{"compound": "inverse weberite MnFeF5·2H2O", "method": "r²SCAN+U", "E_form [eV/atom]": -2.01}
{"compound": "rock-salt BaO", "space_group": "Fm-3m", "method": "r²SCAN+rVV10", "magnetic moment [Bohr magnetons per atom]": 0.00}
{"compound": "La2Cu9Cd8", "space_group": "R-3m", "method": "r2SCAN", "mean atomic volume [Å³ per atom]": 17.8}
{"compound": "RuOF2", "space_group": "C2221", "method": "r2SCAN", "largest site-resolved magnetic moment [μB]": 0.69, "μ0M [T]": 0.00, "absolute spin polarisation at the Fermi level [%]": 0.0, "energy gain of the FM state over the most stable alternative spin configuration [meV per magnetic atom]": -16.8}
{"compound": "Pb2BrF3", "space_group": "P-3m1", "method": "optB86b-vdW", "theoretical energy band gap [eV]": 3.94}
{"compound": "MgCr2S4", "space_group": "Fd-3m", "system": "transition: Curie", "method": "r²SCAN fit to orders", "Curie-Weiss temperature from energy mapping [K]": 192, "magnon bandwidth W from a fit to the energies of magnetic configurations [meV]": 53, "magnon stiffness by total-energy mapping analysis [meV Å²]": 30}
{"compound": "Sm2SCl4", "space_group": "C2/c", "method": "r2SCAN", "mean atomic volume [Å³ per atom]": 24.4, "expt.": "volume = 24.13 Å³/atom (diffraction)"}
{"compound": "FrCuF3", "space_group": "C2/c", "method": "HSE06", "magnetic moment [Bohr magnetons per atom]": 0.20}
{"compound": "Rb2Ge4O9", "space_group": "C2/m", "method": "r2SCAN", "magnetic moment [Bohr magnetons per atom]": 0.00}
{"compound": "NaYCr2N4", "space_group": "I-4", "method": "r²SCAN+rVV10", "largest site-resolved magnetic moment [μB]": 1.75, "μ0M [T]": 0.46, "absolute spin polarisation at the Fermi level [%]": 100, "energy gain of the FM state over the most stable alternative spin configuration [meV per magnetic atom]": 53}
{"compound": "Cs2HfS3", "space_group": "Cmcm", "method": "r2SCAN", "mean atomic volume [Å³ per atom]": 33.7}
{"compound": "Na2CrO4", "space_group": "Fd-3m", "method": "r2SCAN", "D_calc [g/cm³]": 3.13, "energy relative to competing phases [meV/atom]": 29, "E_coh [eV/atom]": 4.46, "expt.": "Na2CrO4 (Cmcm): cohesive energy = 2950.1 kJ/mol (enthalpy of atomisation at 298 K); Na2CrO4 (orthorhombic, Cmcm): density = 2.72 g/cm³ (298 K)"}
{"compound": "HfNi2Si4", "space_group": "Cmcm", "method": "r2SCAN", "mean atomic volume [Å³ per atom]": 13.7}
{"compound": "Li2CaTa2O7", "space_group": "Cmcm", "method": "r2SCAN", "D_calc [g/cm³]": 6.36, "energy relative to competing phases [meV/atom]": 6, "E_coh [eV/atom]": 6.46}
{"compound": "ScPt2Si2", "space_group": "Pbcm", "method": "r2SCAN", "E_form [eV/atom]": -0.98}
{"compound": "W2CoIr4Ga", "space_group": "P4/mmm", "method": "r2SCAN", "mean atomic volume [Å³ per atom]": 14.2}